Computed values

- UAs2 (uranium diarsenide) (space group P4/nmm, no. 129): vdW-DF2 mean atomic volume 24.7 Å3/atom; vs measured: volume 21.15 Å³/atom (diffraction)